DFT results

DFT-PBEsol predicts that BaTi2SnS6 [P4/mmm] (on the lattice of PbTi2SnS6) has a density of states within about 0.2 eV of the Fermi energy of 0.280 states/eV per atom.

DFT-PBE predicts that Cs2TiCl6 [Fm-3m] has a lowest optical phonon frequency at Γ (imaginary shown as negative) of 43.42 1/cm.

B3LYP predicts that cubic BaTiO3 has a computed lowest direct bandgap of 3.430 eV. As measured, it has a band gap of 3.41 eV (thermal gap from high-temperature equilibrium conductivity (above 600 C), conductivity minimum vs PO2).

PET-OMat-S (machine-learned potential) predicts that Pb4S3Se [Pmmm] (-2.4% biaxial strain in the (001) plane) has a strain energy per atom of 9.185 meV per atom and an average in-plane normal stress (+ tensile, − compressive) of -2.301 GPa.

DFT-PBE gives TmFe2In [Fm-3m] a density of states within about 0.2 eV of the Fermi energy of 2.220 states/eV per atom, a mean magnitude of the group velocity on the Fermi surface of 1.519 10⁵ m/s, a spin polarization P close to the Fermi level of -74.65 % and a largest single-site spin moment (m_max) of 2.257 Bohr magnetons.

rigid-ion Morse (force field) gives MgZnO2 [Cm] (-2.4% uniaxial strain along [010]) a strain energy per atom of 2.094 meV per atom and a uniaxial stress (tension positive) of -2.440 GPa.

DFT-PBE predicts that Sr2ZrMnO6 [P4/mmm] (remark: not the ground state) has a lowest optical phonon frequency at Γ (imaginary shown as negative) of -317.7 1/cm.

GW (G0W0@PBE) predicts that Al4P3As [Amm2] has a computed lowest direct bandgap of 2.175 eV.

DFT-PBEsol predicts that BaHfS3 [P3m1] has an elastic tensor component C13 of 47.73 GPa, an elastic tensor component C33 of 79.09 GPa and an elastic tensor component C44 of 37.97 GPa.

PW91 gives MnFeAl2Sn2 [P-4m2] a density of states within about 0.2 eV of the Fermi energy of 0.680 states/eV per atom, a spin polarization P close to the Fermi level of -57.59 % and a largest single-site spin moment (m_max) of 2.088 Bohr magnetons.

DFT-PBE predicts that In5AlN4P2 [Cm] (remark: doubtful: the result may have an error that comes from the set-up or the analysis) has an avg. 1NN shell distance (In site) of 2.282 Å.

PET-OMat-S (machine-learned potential) predicts that SnGe3 [P-6m2] has a formation energy per atom of 0.04 eV per atom.

PET-OMat-S (machine-learned potential) gives CaSc2Si2O8 [P-3c1] (-0.8% biaxial strain in the (0001) plane) a strain energy per atom of 0.729 meV per atom and an average in-plane normal stress (+ tensile, − compressive) of -0.974 GPa.

DFT-PBEsol gives siderite (FeCO3) a volumetric mass density of 4.096 g/cm^3, an avg. NN distance r_NN of 1.457 Å, a lattice parameter a of 4.675 Å, a lattice constant c of 14.89 Å and an average distance from the Fe site to its 6 nearest neighbors of 2.110 Å. Measurements on it find a density of 3.944 g/cm³ and a = 4.692, c = 15.38 Å (siderite, single crystal, X-ray diffraction).

DFT-PBEsol predicts that CsNaH2 [R-3m] has a lowest optical phonon frequency at Γ (imaginary shown as negative) of 61.41 1/cm.

DFT-PBEsol predicts that hexagonal Ni2In has a volumetric mass density of 9.545 g/cm^3, an avg. NN distance r_NN of 2.497 Å, a lattice parameter a of 4.250 Å, a lattice constant c of 5.165 Å and an average distance from the In site to its 11 nearest neighbors of 2.651 Å. Measurements on it find a = 4.19, c = 5.15 Å (β, B8).

DFT (r2SCAN) predicts that InAl2N3 [P3m1] has an average volume per atom of 12.1 A^3/atom.

PW91 gives PtPdAuCd [P2/m] (+1.5% biaxial strain in the (001) plane) a density of states within about 0.2 eV of the Fermi energy of 0.502 states/eV per atom and a mean magnitude of the group velocity on the Fermi surface of 5.788 10⁵ m/s.

PET-OMat-S (machine-learned potential) gives FeCo2NiB2 [Cm] (+1% biaxial strain in the (001) plane) a strain energy per atom of 2.216 meV per atom and an average in-plane normal stress (+ tensile, − compressive) of 3.996 GPa.

DFT-PBE predicts that hcp Ni [P63/mmc] has an average volume per atom of 10.9 A^3/atom. Experiment gives Ni (Fm-3m) a volume of 10.94 Å³/atom (293 K, diffraction).

DFT-PBE gives Li3Ag3PAs [P3m1] (+0.5% uniaxial strain along [0001]) a density of states within about 0.2 eV of the Fermi energy of 0.041 states/eV per atom.

DFT-PBEsol predicts that Ti5Al2C3 [R-3m] has an average volume per atom of 12.9 A^3/atom.

DFT-PBEsol gives AgIn [Pm-3m] an average volume per atom of 20.1 A^3/atom.

DFT-PBEsol predicts that Zr3Ta5C8 [R-3m] (+0.8% uniaxial strain along [0001]) has a lattice parameter a of 3.187 Å, a lattice constant c of 63.32 Å, a volumetric mass density of 11.40 g/cm^3, an avg. NN distance r_NN of 2.247 Å, a shortest Ta–neighbor distance in the first coordination shell of 2.228 Å and a longest center-to-vertex distance in the Ta coordination polyhedron of 2.240 Å.

DFT (LDA) predicts that PdNiGeSi [Pm] has a density of states within about 0.2 eV of the Fermi energy of 0.287 states/eV per atom.

MACE-MPA-0 (machine-learned potential) gives MgZn2O3 [Cm] (+3.6% biaxial strain in the (100) plane, other dimensions held) a strain energy per atom of 25.27 meV per atom and an average in-plane normal stress (+ tensile, − compressive) of 8.314 GPa.

AM05 gives HfZr2NbO8 [P-4m2] (-3% biaxial strain in the (110) plane) (remark: doubtful) a density of states within about 0.4 eV of the Fermi energy of 0.245 states/eV per atom.

DFT-PBEsol gives D022 VAl3 [I4/mmm] a mean magnitude of the group velocity on the Fermi surface of 2.135 10⁵ m/s.

DFT-PBE gives CaB2SnO6 [R-3] a lattice parameter a of 4.910 Å, a lattice constant c of 16.34 Å, a volumetric mass density of 4.036 g/cm^3, an avg. NN distance r_NN of 1.557 Å, a shortest Ca–neighbor distance in the first coordination shell of 2.399 Å and a longest center-to-vertex distance in the Ca coordination polyhedron of 2.399 Å. Experimentally, CaB2SnO6 (R-3) has a = 4.86, c = 15.95 Å and a density of 4.2 g/cm³ (nordenskiöldine).

DFT (r2SCAN) predicts that Nb3W2Mo2 [Fmm2] (+1.5% biaxial strain in the (001) plane) has a lattice parameter a of 3.251 Å, a cell length b of 4.608 Å, a lattice constant c of 31.54 Å, a volumetric mass density of 11.79 g/cm^3, an avg. NN distance r_NN of 2.740 Å and a shortest Nb–neighbor distance in the first coordination shell of 2.762 Å.

DFT-PBEsol gives rhombohedral Al4C3 [R-3m] (+4.5% biaxial strain in the (11-20) plane, other dimensions held) a strain energy per atom of 52.88 meV per atom and an average in-plane normal stress (+ tensile, − compressive) of 14.90 GPa.

revPBE predicts that MoNiSi [F-43m] has a computed energy band gap of 0.00 eV.